Simulation summary

PBEsol run on MgTaNbO6(100) surface in P-42_1m, No. 113, film thickness 9.5 Å finished: average nearest-neighbour interatomic distance = 1.911 Å, extent of the slab's atomic coordinates along the surface normal = 9.217 Å, min. internuclear distance = 1.790 Å
PBE+D3(BJ) run on SnO in Pmn2_1, No. 31, freestanding sheet, number of layers: 1 finished: ionization energy = 5.39 eV; vs measured: SnO (P4/nmm): ionisation energy = 4.65 eV (film, p-type, measured in air, photoelectron spectroscopy in air)
LDA run on Ge3N4 in I-43d, No. 220, neutral V_N, 28-atom host supercell finished: cell spin magnetic moment = 0.925 μB, largest atomic spin magnetic moment = 0.180 μB
HSE06@PBE run on BN in P-6m2, No. 187, freestanding sheet, layer count 3 finished: calculated minimum vertical band gap = 5.955 eV; vs measured: BN (hexagonal layered, P63/mmc): smallest direct gap = 6.36 eV (film, 300 K, photocurrent excitation spectroscopy)
PBEsol run on HgZnTe2(11-20) surface in R3m, No. 160, film thickness 6.7 Å finished: γ_surf = 0.25 J/m2
optB86b-vdW run on SiGe3 in Imm2, (010) surface, 6.5 Å film, hydrogen-capped finished: ionization energy = 4.67 eV
PBE0@PBE run on BiSbTe3 in R3m, No. 160, freestanding sheet, number of layers: 1 (remark: doubtful) finished: electron affinity (EA) = 3.84 eV
SevenNet-l3i5+D3(BJ) (machine-learned potential) run on rutile TiO2 in P42/mnm finished: heat of formation = -3.05 eV per atom; vs measured: formation enthalpy = -945 kJ/mol, or -3.26 eV/atom (rutile, 298.15 K)
LDA run on fluorite-type Al2Au(111) surface, film thickness 13.9 Å finished: near-Fermi-level density of states (DOS, window half-width ≈ 0.2 eV) = 0.442 states/eV per atom
PBE+D3(BJ) run on CdCl2 in R-3m, No. 166, freestanding sheet, layer count 4 finished: electron affinity (EA) = 4.36 eV
PBE run on SnGeO4 in P21/c, (010) surface, 5.0 Å film finished: calculated minimum vertical band gap = 1.282 eV
LDA run on Pd2AsP3 in P1, No. 1 finished: density = 6.292 g cm⁻³, average nearest-neighbour interatomic distance = 2.256 Å, unit-cell edge length a = 4.482 Å, unit-cell parameter b = 4.508 Å, c lattice constant = 5.802 Å, mean As–neighbor distance (4 nearest neighbors) = 2.357 Å
PBEsol run on wurtzite AlAs in P63mc (remark: doubtful: it includes the strain energy of another functional's geometry) finished: heat of formation = -0.43 eV per atom; vs measured: AlAs (F-43m): formation enthalpy = -27.8 kcal/mol (298 K)
PBE run on Co3Cu in Pm-3m, No. 221 finished: near-Fermi-level density of states (DOS, window half-width ≈ 0.4 eV) = 1.145 states/eV per atom, near-E_F spin polarization = -73.10 %, Hill shear modulus = 81.24 GPa, Young's modulus (Voigt–Reuss–Hill average) = 212.6 GPa, highest phonon frequency at q = 0 for the cell used in the calculation = 261.6 cm⁻¹, largest atomic spin magnetic moment = 1.709 μB
EAM (force field) run on TaW2 in Fmmm, (001) surface, 13.6 Å film finished: γ_surf = 2.52 J/m2
PBEsol run on CdHgTe2 in Cm, No. 8 finished: bulk modulus = 42 GPa
r²SCAN run on CoFe in Pm-3m, No. 221 (remark: doubtful: it includes the strain energy of another functional's geometry) finished: heat of formation = -0.22 eV per atom
vdW-DF run on WGeSi(110) surface in I4mm, No. 107, film thickness 9.2 Å (remark: doubtful) finished: near-Fermi-level density of states (DOS, window half-width ≈ 0.2 eV) = 0.553 states/eV per atom
PET-MAD-S 1.6 (machine-learned potential) run on BaCa2F6(010) surface in Immm, No. 71, film thickness 11.7 Å finished: γ_surf = 0.94 J/m2
HSE06@PBE run on Hf2SSe3 in Pm, sheet, 2 layers finished: electron affinity (EA) = 4.73 eV
r²SCAN run on NaNCO(11-20) surface in R3m, No. 160, film thickness 3.5 Å finished: electron affinity (EA) = 1.28 eV
PBE run on hexagonal-diamond Ge(11-20) surface, 8.0 Å thick hydrogen-passivated film (remark: doubtful: it includes the strain energy of another functional's geometry) finished: excess energy per unit surface area vs. the bulk and free H2 molecules = 0.235 J/m2
PBE run on Li2CO3 in C2/m, No. 12 finished: highest phonon frequency at q = 0 for the cell used in the calculation = 1447 cm⁻¹
LDA run on HfWN2 in P-6, No. 174 finished: calculated band gap E_g = 0.00 eV